Relaxed structures from a DFT study of W on Al's site in MgAl2O4 (Fd-3m)

They can include metastable forms and reference structures, such as a clean host or a free molecule. Learned potentials proposed many of the starting structures, and made any amorphous part.

A periodic cell (Al23Mg12O48W, charge +3), relaxed in r2SCAN with forces of up to 0.15 eV/Å left:
84
Lattice="-8.0847 -4.0424 4.0424 -4.0424 4.0424 8.0847 -4.0424 8.0847 -4.0424" pbc="T T T"
O -5.907 6.16 -1.923
Al -4.036 6.151 -1.932
O -9.989 3.95 -0.088
O -4.14 6.168 -0.085
O -5.945 7.957 -0.117
Al -2.02 2.019 0.018
Al -8.064 4.042 -0.019
Al -6.062 6.063 0
O -3.919 1.91 0.112
O -6.177 4.17 0.117
O -7.983 5.958 0.086
Mg -7.013 9.157 0.932
Mg -7.04 0.997 1.015
Mg -11.117 5.093 1.008
O -3.918 0.103 1.906
O -10.254 1.864 1.87
O -2.131 1.91 1.917
O -7.994 4.133 1.907
Al -8.086 5.972 1.933
O -6.216 5.966 1.923
Al -2.025 0.015 2.012
Al -4.04 2.02 2.021
Al -6.055 4.026 2.03
O -8.184 -0.095 2.127
Al -10.022 -0.009 2.106
O -5.95 2.131 2.126
O -4.162 3.938 2.136
O -12.214 3.95 2.135
O -8.156 8.013 2.128
O -9.952 6.223 2.172
Mg -5.056 -0.997 3
Mg -9.091 2.99 3.034
Mg -4.975 7.014 2.974
O -8.198 -1.896 3.927
O -9.998 -0.095 3.943
O -4.162 2.132 3.93
O -5.957 3.926 3.933
Al -8.084 0 4.042
Al -6.061 2.023 4.025
Al -4.039 4.042 4.041
Al -10.194 5.974 4.038
O -8.165 6.172 3.955
O -9.996 8.012 3.965
W -8.083 8.086 4.039
O -6.168 0.095 4.143
Al -12.143 4.042 4.06
O -10.217 4.134 4.13
O -12.04 5.959 4.142
O -6.168 8.164 4.117
O -8 9.999 4.128
O -7.967 1.896 4.158
Mg -11.11 0.997 5.086
Mg -7.019 4.994 5.105
Mg -11.192 9.157 5.111
O -12.008 4.17 5.947
O -10.201 5.968 5.907
Al -6.148 0.009 5.98
O -7.984 0.095 5.957
O -6.163 1.875 5.963
O -3.931 4.159 5.959
O -8.003 8.161 5.956
Al -8.101 2.023 6.064
Al -10.095 4.027 6.069
Al -12.125 6.064 6.063
O -10 2.132 6.175
O -8.192 3.926 6.168
O -14.048 6.161 6.218
O -5.961 6.21 6.164
O -12.242 7.958 6.179
Mg -5.103 3.09 7.022
Mg -9.127 -0.997 7.069
Mg -9.15 7.014 7.15
O -8.195 2.133 7.963
O -9.989 3.939 7.962
O -12.208 6.168 7.984
Al -10.105 2.021 8.085
Al -8.085 4.043 8.086
Al -14.054 6.151 8.089
O -10.219 0.104 8.207
O -12.014 1.91 8.206
O -6.167 4.158 8.194
O -10.209 1.911 9.995
Al -10.114 0.016 10.101
Al -12.108 2.02 10.105

A periodic cell (Al23Mg12O48W, charge +1, atomic moments summing to 1.9 μB), relaxed in r2SCAN with forces of up to 0.24 eV/Å left:
84
Lattice="-8.0847 -4.0424 4.0424 -4.0424 4.0424 8.0847 -4.0424 8.0847 -4.0424" pbc="T T T"
Al -4.015 6.144 -1.963
O -5.929 6.178 -1.92
O -9.965 3.966 -0.112
O -4.155 6.188 -0.081
O -5.965 7.967 -0.105
Al -2.024 2.024 0.003
Al -8.057 4.042 -0.026
Al -6.061 6.064 0
O -3.927 1.911 0.109
O -6.158 4.16 0.105
O -7.968 5.939 0.081
Mg -7.056 1.013 1.009
Mg -11.139 5.046 0.985
Mg -7.052 9.123 0.983
O -3.928 0.108 1.908
O -10.188 1.917 1.937
O -2.135 1.912 1.911
O -7.971 4.12 1.883
O -6.194 5.949 1.92
Al -2.025 0.009 2.021
Al -4.04 2.021 2.021
Al -6.056 4.034 2.021
Al -8.108 5.984 1.963
O -8.204 7.917 2.035
O -8.173 -0.1 2.136
Al -10.037 0.03 2.088
O -5.945 2.13 2.131
O -4.153 3.935 2.134
O -10.02 6.167 2.105
O -12.236 3.966 2.16
Mg -5.05 -1.013 3.016
Mg -5.024 7.046 3.012
Mg -9.068 3.038 3.057
O -8.205 -1.909 3.919
O -4.153 2.131 3.933
O -5.951 3.925 3.936
O -8.254 6.021 3.871
O -10.09 7.917 3.921
O -9.988 -0.1 3.952
Al -8.082 0 4.042
Al -6.056 2.019 4.039
Al -4.039 4.043 4.042
Al -10.162 5.984 4.017
W -8.084 8.083 4.041
O -6.177 0.1 4.133
Al -12.151 4.042 4.068
O -7.959 1.909 4.165
O -10.243 4.12 4.154
O -12.043 5.939 4.157
O -6.077 8.253 4.164
O -7.911 10.148 4.214
Mg -11.116 1.013 5.068
Mg -7.061 5.029 5.064
Mg -11.143 9.123 5.073
O -7.992 0.1 5.947
O -10.205 5.949 5.931
Al -6.128 -0.03 5.997
O -6.154 1.873 5.971
O -12.02 4.16 5.967
O -3.934 4.16 5.954
O -7.961 8.254 6.048
Al -8.085 2.018 6.069
Al -10.105 4.034 6.069
Al -12.125 6.063 6.063
O -9.994 2.13 6.179
O -8.189 3.925 6.174
O -14.045 6.178 6.195
O -5.969 6.212 6.156
O -12.23 7.967 6.16
Mg -9.108 -1.013 7.075
Mg -5.062 3.055 7.063
Mg -9.113 7.046 7.101
O -8.192 2.131 7.971
O -9.991 3.934 7.972
O -12.206 6.188 7.97
Al -10.104 2.021 8.084
Al -8.083 4.043 8.085
Al -14.088 6.144 8.11
O -10.216 0.108 8.197
O -12.016 1.911 8.198
O -6.171 4.16 8.191
O -10.213 1.912 9.99
Al -10.104 0.009 10.1
Al -12.122 2.024 10.101

A periodic cell (Al23Mg12O48W, charge -1, atomic moments summing to 1.8 μB), relaxed in r2SCAN with forces of up to 0.32 eV/Å left:
84
Lattice="-8.0847 -4.0424 4.0424 -4.0424 4.0424 8.0847 -4.0424 8.0847 -4.0424" pbc="T T T"
Al -6.073 8.083 -2.006
Al -3.974 6.144 -1.943
O -5.934 6.183 -1.909
O -9.929 3.977 -0.142
Al -8.029 4.04 -0.057
O -5.999 7.973 -0.088
Al -2.014 2.021 -0.004
O -7.954 5.914 0.043
Al -6.062 6.061 -0.002
O -4.172 6.213 -0.045
O -3.925 1.91 0.102
O -6.126 4.151 0.083
Mg -7.074 1.018 1.012
Mg -11.168 4.966 0.958
Mg -7.104 9.091 1.057
O -7.942 4.103 1.839
O -3.938 0.112 1.906
O -2.14 1.909 1.91
O -6.19 5.942 1.904
Al -8.151 5.981 1.94
O -8.294 7.832 1.91
O -10.126 2.003 1.997
Al -4.04 2.023 2.021
Al -6.051 4.043 2.004
O -10.085 6.089 2.042
Al -10.052 0.069 2.074
O -5.941 2.134 2.132
O -4.143 3.933 2.134
O -8.158 -0.107 2.165
O -12.267 3.979 2.197
Mg -5.054 -1.015 3.032
Mg -9.039 3.123 3.086
Mg -5.1 7.076 3.063
O -8.336 5.901 3.784
O -10.212 7.837 3.832
O -8.197 -1.928 3.928
O -4.155 2.134 3.939
O -5.957 3.943 3.933
O -9.959 -0.106 3.968
Al -8.08 0.001 4.045
Al -6.064 2.025 4.048
Al -4.046 4.044 4.047
Al -10.182 5.984 3.975
O -6.2 0.11 4.121
Al -12.181 4.042 4.097
W -8.076 8.068 4.05
O -7.964 1.932 4.16
O -10.285 4.104 4.182
O -12.08 5.916 4.171
O -5.944 8.335 4.26
O -7.839 10.244 4.291
Mg -7.091 5.115 5.034
Mg -11.071 9.092 5.023
Mg -11.113 1.018 5.05
O -8.003 0.11 5.925
O -10.22 5.942 5.934
Al -6.108 -0.066 6.016
O -6.173 1.893 5.951
O -3.931 4.145 5.959
O -12.041 4.152 5.999
Al -8.077 2.025 6.06
Al -10.12 4.043 6.073
Al -12.127 6.062 6.063
O -12.214 7.973 6.127
Al -14.132 8.083 6.052
O -9.992 2.134 6.184
O -8.191 3.942 6.167
O -14.034 6.182 6.191
O -5.942 6.192 6.182
O -7.864 8.34 6.185
Mg -9.06 7.077 7.021
Mg -9.093 -1.015 7.071
Mg -5.032 2.982 7.093
O -8.185 2.135 7.97
O -9.991 3.932 7.981
O -12.173 6.211 7.953
Al -10.103 2.022 8.084
Al -8.077 4.044 8.077
Al -14.071 6.142 8.15
O -10.218 0.112 8.186
O -12.022 1.91 8.199
O -6.166 4.145 8.195
O -10.215 1.909 9.985
Al -12.128 2.02 10.111

A periodic cell (Al23Mg12O48W, charge -3), relaxed in r2SCAN with forces of up to 0.11 eV/Å left:
84
Lattice="-8.0847 -4.0424 4.0424 -4.0424 4.0424 8.0847 -4.0424 8.0847 -4.0424" pbc="T T T"
Al -6.082 8.087 -1.998
O -5.936 6.203 -1.92
Al -3.94 6.168 -1.948
O -3.673 4.413 -1.744
O -9.935 3.984 -0.168
Al -8.003 4.034 -0.1
O -6.039 7.98 -0.098
Al -1.979 2.029 0.029
O -6.094 4.125 -0.008
O -7.951 5.911 0.01
Al -6.056 6.037 -0.038
O -4.2 6.248 -0.042
O -3.912 1.93 0.095
Mg -7.106 1.041 0.994
Mg -11.147 4.938 0.977
Mg -7.123 9.075 1.084
O -7.904 4.078 1.753
O -6.177 5.898 1.827
O -3.946 0.129 1.903
O -2.135 1.92 1.928
Al -8.132 5.989 1.928
Al -4.04 2.04 2.004
O -10.1 2.179 2.019
Al -6.042 4.037 1.95
O -10.099 6.109 1.985
O -8.299 7.835 1.952
Al -10.127 8.008 1.983
Al -10.007 0.055 2.115
O -5.934 2.138 2.123
O -4.133 3.942 2.12
O -8.096 -0.099 2.215
O -12.29 3.994 2.199
Mg -5.054 -1.001 3.036
Mg -8.987 3.284 3.14
Mg -5.313 7.059 3.157
O -8.453 5.656 3.67
O -10.23 7.81 3.784
O -4.148 2.153 3.941
O -5.96 3.974 3.926
O -8.138 -1.921 3.977
O -9.891 -0.105 4.028
Al -4.064 4.074 4.042
Al -10.188 5.991 4.036
Al -8.042 0.019 4.072
O -6.171 0.153 4.128
Al -6.058 2.069 4.056
Al -12.228 4.037 4.131
O -7.949 1.972 4.17
O -10.371 4.076 4.232
O -12.118 5.902 4.186
W -8.001 7.853 4.202
O -7.865 10.162 4.276
Mg -11.128 1.033 4.996
Mg -7.12 5.336 5.036
Mg -10.998 9.047 5.02
O -7.988 0.149 5.933
O -6.147 1.912 5.97
O -12.147 4.108 6.041
O -3.909 4.143 5.963
O -10.329 5.866 5.988
Al -14.127 8.075 6.043
Al -8.062 2.057 6.069
Al -10.181 4.02 6.096
Al -12.178 6.02 6.084
O -12.226 7.966 6.094
O -10 2.124 6.192
O -8.199 3.958 6.171
O -14.063 6.184 6.196
O -5.832 6.158 6.283
Mg -8.981 7.07 6.784
Mg -9.067 -0.996 7.071
Mg -5.018 3.007 7.11
O -12.188 6.234 7.94
O -8.169 2.138 7.984
O -9.999 3.924 8.001
Al -10.105 2.025 8.087
Al -8.077 4.069 8.063
O -10.22 0.119 8.179
O -12.025 1.926 8.213
O -6.157 4.15 8.217
Al -14.087 6.162 8.196
O -13.928 4.391 8.429
O -10.196 1.909 9.987
Al -12.09 2.023 10.144

A periodic cell (Al23Mg12O48W, charge -2, atomic moments summing to 0.9 μB), relaxed in r2SCAN:
84
Lattice="-8.0847 -4.0424 4.0424 -4.0424 4.0424 8.0847 -4.0424 8.0847 -4.0424" pbc="T T T"
Al -3.957 6.152 -1.958
O -5.938 6.185 -1.931
O -3.721 4.359 -1.824
O -9.94 3.979 -0.155
Al -8.014 4.03 -0.09
O -4.192 6.224 -0.059
O -6.028 7.97 -0.104
Al -1.995 2.041 0.016
O -6.106 4.123 0.01
O -7.957 5.909 0.021
Al -6.06 6.036 -0.036
O -3.918 1.932 0.098
Mg -7.091 1.044 0.999
Mg -11.158 4.961 0.969
Mg -7.116 9.075 1.071
O -7.918 4.077 1.772
O -6.176 5.901 1.839
O -3.943 0.126 1.903
O -2.138 1.92 1.921
Al -8.134 5.975 1.931
Al -2.037 0 2.034
Al -4.039 2.037 2.015
O -10.102 2.105 2.022
Al -6.044 4.034 1.965
O -10.105 6.117 2.015
O -8.275 7.827 1.979
Al -10.124 8.017 2.002
Al -9.988 0.127 2.137
O -5.933 2.137 2.133
O -4.137 3.941 2.13
O -8.102 -0.081 2.215
O -12.281 3.98 2.188
Mg -5.055 -1 3.036
Mg -8.996 3.229 3.13
Mg -5.247 7.059 3.126
O -8.428 5.705 3.699
O -10.16 7.822 3.848
O -4.146 2.15 3.947
O -5.959 3.966 3.934
O -8.165 -1.911 3.961
O -9.909 -0.081 4.024
Al -4.06 4.07 4.049
Al -10.195 5.974 4
Al -8.042 0.018 4.084
O -6.166 0.141 4.147
Al -6.052 2.057 4.064
Al -12.218 4.031 4.114
O -7.943 1.961 4.183
O -10.354 4.076 4.21
O -12.107 5.907 4.172
W -7.977 7.88 4.162
O -7.859 10.159 4.27
Mg -11.128 1.043 5.034
Mg -7.104 5.256 5.026
Mg -11.054 9.073 5.013
O -7.98 0.14 5.958
O -6.142 1.902 5.986
O -12.118 4.121 6.022
O -3.922 4.159 5.966
O -10.293 5.897 5.955
Al -8.062 2.055 6.075
Al -10.163 4.032 6.085
Al -12.165 6.034 6.069
O -12.231 7.969 6.101
O -9.994 2.135 6.195
O -8.193 3.964 6.169
O -14.06 6.183 6.19
O -5.882 6.211 6.244
Mg -9.002 7.059 6.875
Mg -9.089 -1 7.073
Mg -5.015 3.014 7.112
O -12.188 6.222 7.936
O -8.179 2.148 7.982
O -9.997 3.939 7.991
Al -10.11 2.034 8.089
Al -8.078 4.07 8.067
O -10.224 0.125 8.185
O -12.028 1.931 8.209
O -6.161 4.16 8.205
Al -14.087 6.151 8.17
O -13.958 4.355 8.402
O -10.206 1.919 9.989
Al -10.094 -0.001 10.091
Al -12.11 2.04 10.132

A periodic cell (Al23Mg12O48W, atomic moments summing to 2.8 μB), relaxed in r2SCAN with forces of up to 0.24 eV/Å left:
84
Lattice="-8.0847 -4.0424 4.0424 -4.0424 4.0424 8.0847 -4.0424 8.0847 -4.0424" pbc="T T T"
Al -3.999 6.124 -1.958
Al -6.067 8.084 -2.016
O -5.931 6.171 -1.916
O -9.954 3.961 -0.123
O -4.16 6.199 -0.066
O -5.976 7.968 -0.103
Al -2.02 2.024 -0.001
Al -8.05 4.043 -0.033
Al -6.061 6.064 0
O -3.928 1.909 0.109
O -6.147 4.159 0.103
O -7.963 5.928 0.065
Mg -7.067 1.014 1.014
Mg -11.149 5.008 0.976
Mg -7.076 9.102 1.008
O -3.932 0.107 1.91
O -2.136 1.908 1.911
O -7.959 4.124 1.871
O -6.192 5.956 1.916
O -10.165 1.965 1.96
Al -4.04 2.021 2.021
Al -6.055 4.043 2.016
Al -8.124 6.002 1.957
O -8.27 7.892 1.953
Al -10.048 0.047 2.077
O -5.945 2.134 2.131
O -4.148 3.935 2.132
O -10.042 6.12 2.082
O -8.165 -0.105 2.154
O -12.248 3.961 2.171
Mg -5.055 -1.014 3.026
Mg -5.048 7.067 3.035
Mg -9.059 3.077 3.066
O -8.202 -1.923 3.923
O -4.152 2.133 3.933
O -5.95 3.931 3.933
O -8.271 5.992 3.853
O -10.172 7.892 3.854
O -9.971 -0.105 3.96
Al -8.083 0 4.042
Al -6.061 2.019 4.043
Al -4.039 4.042 4.041
Al -10.168 6.002 4.001
W -8.082 8.086 4.043
O -6.195 0.105 4.124
Al -12.158 4.042 4.075
O -7.964 1.924 4.161
O -10.254 4.124 4.166
O -12.059 5.928 4.162
O -5.992 8.277 4.229
O -7.894 10.179 4.231
Mg -11.116 9.102 5.049
Mg -11.111 1.014 5.058
Mg -7.067 5.045 5.057
O -8.001 0.105 5.93
O -10.209 5.956 5.933
Al -6.118 -0.047 6.007
O -6.164 1.888 5.96
O -12.022 4.159 5.977
O -3.931 4.154 5.952
Al -8.082 2.018 6.065
Al -10.109 4.043 6.07
Al -12.125 6.064 6.063
O -12.228 7.968 6.149
O -7.896 8.277 6.132
O -9.993 2.134 6.18
O -8.192 3.931 6.175
O -14.041 6.171 6.194
O -5.959 6.197 6.166
Mg -9.099 -1.014 7.07
Mg -5.056 3.04 7.069
Mg -9.09 7.067 7.076
O -8.192 2.133 7.973
O -9.993 3.935 7.977
O -12.191 6.199 7.965
Al -10.104 2.021 8.084
Al -8.084 4.042 8.086
Al -14.083 6.124 8.126
O -10.215 0.107 8.192
O -12.016 1.909 8.197
O -6.173 4.154 8.194
O -10.215 1.908 9.989
Al -10.099 0 10.1
Al -12.126 2.024 10.105

A periodic cell (Al23Mg12O48W, charge +2, atomic moments summing to 1 μB), relaxed in r2SCAN with forces of up to 0.17 eV/Å left:
84
Lattice="-8.0847 -4.0424 4.0424 -4.0424 4.0424 8.0847 -4.0424 8.0847 -4.0424" pbc="T T T"
Al -4.029 6.137 -1.947
O -5.924 6.172 -1.913
O -9.984 3.964 -0.102
O -4.145 6.182 -0.081
O -5.953 7.968 -0.107
Al -2.019 2.021 0.012
Al -8.062 4.043 -0.022
Al -6.061 6.064 0
O -3.92 1.908 0.114
O -6.17 4.16 0.106
O -7.978 5.945 0.081
Mg -7.052 1.006 1.012
Mg -11.131 5.073 1.003
Mg -7.047 9.135 0.96
O -3.922 0.106 1.908
O -10.209 1.889 1.891
O -2.129 1.908 1.914
O -7.986 4.132 1.891
Al -8.094 5.991 1.947
O -6.199 5.956 1.913
Al -2.023 0.01 2.022
Al -4.04 2.021 2.021
Al -6.057 4.033 2.02
O -8.198 7.942 2.05
O -8.193 -0.094 2.127
Al -10.045 0.01 2.121
O -5.951 2.134 2.128
O -4.159 3.937 2.134
O -12.221 3.953 2.151
O -9.999 6.195 2.151
Mg -5.051 -1.008 3.003
Mg -9.076 3.012 3.039
Mg -4.994 7.023 2.981
O -8.2 -1.902 3.924
O -4.161 2.134 3.928
O -5.958 3.925 3.931
O -8.2 6.093 3.896
O -9.989 -0.095 3.962
Al -8.082 0 4.042
Al -6.061 2.022 4.029
Al -4.042 4.043 4.039
Al -10.164 5.963 4.03
O -10 7.998 3.953
W -8.084 8.084 4.042
O -6.176 0.095 4.123
Al -12.146 4.042 4.064
O -10.223 4.121 4.144
O -6.167 8.172 4.131
O -7.966 1.902 4.161
O -12.026 5.956 4.15
O -7.966 10.075 4.189
Mg -11.114 1.008 5.082
Mg -7.043 5.008 5.085
Mg -11.171 9.147 5.104
O -10.195 5.962 5.917
Al -6.12 -0.01 5.963
O -7.972 0.094 5.957
O -6.151 1.875 5.963
O -12.011 4.168 5.959
O -3.935 4.164 5.954
O -7.968 8.228 6.034
Al -8.086 2.016 6.067
Al -10.095 4.03 6.073
Al -12.125 6.064 6.063
O -9.992 2.132 6.179
O -8.188 3.921 6.174
O -14.055 6.165 6.21
O -5.971 6.21 6.164
O -12.239 7.959 6.168
Mg -5.08 3.077 7.042
Mg -9.114 -1.005 7.072
Mg -9.119 7.035 7.125
O -8.191 2.13 7.968
O -9.989 3.937 7.969
O -12.224 6.171 7.976
Al -10.104 2.021 8.084
Al -8.081 4.042 8.088
Al -14.087 6.165 8.097
O -10.219 0.105 8.2
O -12.016 1.912 8.201
O -6.165 4.16 8.196
O -10.215 1.911 9.99
Al -10.112 0.012 10.096
Al -12.121 2.027 10.102

A periodic cell (Al23Mg12O48W, charge -2, atomic moments summing to 0.9 μB), relaxed in r2SCAN with forces of up to 0.29 eV/Å left:
84
Lattice="-8.0847 -4.0424 4.0424 -4.0424 4.0424 8.0847 -4.0424 8.0847 -4.0424" pbc="T T T"
Al -6.08 8.089 -1.994
O -5.94 6.203 -1.901
Al -3.966 6.158 -1.945
O -3.751 4.353 -1.848
O -9.906 3.994 -0.162
Al -8.007 4.039 -0.083
O -6.024 7.98 -0.071
Al -2.014 2.025 -0.004
O -6.102 4.135 0.046
O -7.945 5.903 0.027
Al -6.061 6.055 -0.01
O -4.185 6.224 -0.039
O -3.928 1.919 0.089
Mg -11.186 4.92 0.938
Mg -7.081 1.027 1.002
Mg -7.13 9.071 1.13
O -7.921 4.081 1.802
O -3.944 0.118 1.904
O -2.144 1.914 1.912
O -6.181 5.912 1.876
Al -8.151 5.967 1.936
O -8.345 7.788 1.885
Al -4.04 2.024 2.018
O -10.096 2.065 2.028
Al -6.045 4.035 1.981
O -10.115 6.047 2.01
Al -10.019 0.119 2.106
O -5.935 2.13 2.131
O -4.138 3.929 2.134
O -8.13 -0.102 2.183
O -12.287 3.995 2.219
Mg -5.048 -1.019 3.037
Mg -9.013 3.183 3.112
Mg -5.206 7.088 3.1
O -8.391 5.79 3.734
O -10.24 7.788 3.78
O -8.195 -1.933 3.929
O -5.96 3.948 3.931
O -9.941 -0.102 3.995
O -4.15 2.132 3.951
Al -10.189 5.966 3.974
Al -8.074 0.004 4.05
O -6.205 0.115 4.108
Al -6.06 2.03 4.052
Al -12.208 4.039 4.118
Al -4.054 4.049 4.05
W -8.05 8.017 4.077
O -7.958 1.942 4.166
O -10.323 4.081 4.204
O -12.098 5.902 4.18
O -7.81 10.296 4.315
Mg -11.123 1.027 5.043
Mg -7.106 5.17 5.019
Mg -10.995 9.071 4.996
O -8.016 0.115 5.919
O -10.25 5.912 5.943
Al -6.126 -0.108 5.999
O -6.171 1.884 5.954
O -12.079 4.134 6.022
O -3.929 4.147 5.96
Al -14.119 8.088 6.045
Al -8.073 2.03 6.065
Al -10.144 4.035 6.08
Al -12.135 6.055 6.063
O -12.196 7.98 6.101
O -9.994 2.13 6.19
O -8.193 3.948 6.165
O -14.027 6.202 6.185
O -5.93 6.206 6.194
Mg -9.025 7.088 6.918
Mg -9.087 -1.019 7.077
Mg -5.021 2.962 7.104
O -12.164 6.223 7.94
O -8.173 2.132 7.976
O -9.99 3.928 7.986
Al -10.106 2.024 8.084
Al -8.074 4.049 8.071
O -10.221 0.118 8.181
O -12.035 1.919 8.196
O -6.165 4.147 8.196
Al -14.07 6.158 8.159
O -13.975 4.352 8.373
O -10.213 1.914 9.98
Al -12.129 2.025 10.111

A periodic cell (Al23Mg12O48W, charge -2, atomic moments summing to 0.9 μB), relaxed in r2SCAN with forces of up to 0.27 eV/Å left:
84
Lattice="-8.0847 -4.0424 4.0424 -4.0424 4.0424 8.0847 -4.0424 8.0847 -4.0424" pbc="T T T"
Al -6.079 8.09 -1.987
O -5.94 6.209 -1.889
Al -3.969 6.158 -1.94
O -9.895 3.998 -0.162
Al -8.004 4.043 -0.079
O -6.022 7.986 -0.058
Al -2.016 2.02 -0.008
O -7.941 5.903 0.032
Al -6.061 6.063 0
O -4.182 6.224 -0.033
O -3.929 1.915 0.09
O -6.101 4.141 0.058
Mg -11.19 4.911 0.935
Mg -7.08 1.024 1.005
Mg -7.135 9.075 1.149
O -7.921 4.086 1.812
O -3.942 0.116 1.906
O -2.145 1.913 1.91
O -6.182 5.918 1.888
Al -8.154 5.968 1.94
O -8.359 7.781 1.866
Al -4.04 2.021 2.021
O -10.094 2.052 2.031
Al -6.044 4.037 1.986
O -10.113 6.034 2.012
Al -10.03 0.113 2.095
O -5.935 2.129 2.132
O -4.138 3.927 2.136
O -8.14 -0.107 2.174
O -12.286 3.998 2.23
Mg -5.045 -1.024 3.039
Mg -9.017 3.175 3.108
Mg -5.189 7.093 3.094
O -8.374 5.831 3.75
O -10.259 7.781 3.766
O -8.2 -1.938 3.924
O -5.959 3.942 3.931
O -9.951 -0.108 3.985
Al -8.082 0 4.042
Al -6.064 2.023 4.05
O -4.151 2.127 3.952
Al -10.185 5.969 3.971
W -8.081 8.086 4.044
O -6.214 0.108 4.099
Al -12.204 4.042 4.121
Al -4.051 4.042 4.052
O -7.964 1.938 4.16
O -10.313 4.087 4.204
O -12.093 5.903 4.183
O -5.905 8.388 4.318
O -7.792 10.34 4.333
Mg -11.12 1.023 5.045
Mg -7.105 5.147 5.02
Mg -10.976 9.075 4.99
O -8.026 0.108 5.91
O -6.181 1.881 5.944
O -10.236 5.918 5.942
Al -6.136 -0.113 5.989
O -12.067 4.141 6.024
O -3.929 4.143 5.96
Al -14.112 8.09 6.046
Al -8.075 2.023 6.061
Al -10.138 4.037 6.081
Al -12.125 6.063 6.063
O -12.184 7.986 6.103
O -9.993 2.129 6.189
O -8.193 3.943 6.165
O -14.014 6.209 6.185
O -5.942 6.204 6.182
O -7.807 8.388 6.22
Mg -9.03 7.093 6.936
Mg -9.086 -1.023 7.079
Mg -5.019 2.939 7.106
O -12.158 6.225 7.943
O -8.172 2.127 7.974
O -9.989 3.927 7.987
Al -10.103 2.021 8.084
Al -8.072 4.042 8.074
O -10.219 0.116 8.182
O -12.034 1.915 8.196
O -6.164 4.143 8.196
Al -14.066 6.158 8.157
O -10.215 1.913 9.979
Al -12.133 2.02 10.108
